{"compound": "Ga2AuCu3Ca4", "space_group": "Cm, No. 8", "method": "PET-OMat-S (machine-learned potential)", "atomic volume [Å³ per atom]": 21.7}
{"compound": "InCuSr2O3S", "space_group": "P4/nmm, No. 129", "system": "under biaxial strain of -0.8% in the (001) plane", "method": "HSE06", "atomic volume [Å³ per atom]": 16.1}
{"compound": "CaGe4O9", "space_group": "C2, No. 5", "method": "BLYP+D3(BJ)", "atomic volume [Å³ per atom]": 12.6}
{"compound": "PbAlP", "space_group": "P3m1, No. 156", "method": "r²SCAN", "atomic volume [Å³ per atom]": 25.8}
{"compound": "ordered SrLuCuSe1.5S1.5", "space_group": "Cm, No. 8", "method": "HSE03", "atomic volume [Å³ per atom]": 22.7}
{"compound": "Mg3BN3", "space_group": "P4/mmm", "method": "r²SCAN0", "atomic volume [Å³ per atom]": 10.5, "lab value": "Mg3BN3 (P63/mmc): volume 12.46 Å³/atom (diffraction)"}
{"compound": "MoTa2AsP2", "space_group": "Amm2, No. 38", "method": "PBEsol", "atomic volume [Å³ per atom]": 15.5}
{"compound": "LaBa2SbO6", "space_group": "R-3, No. 148", "method": "GAM", "atomic volume [Å³ per atom]": 16.6}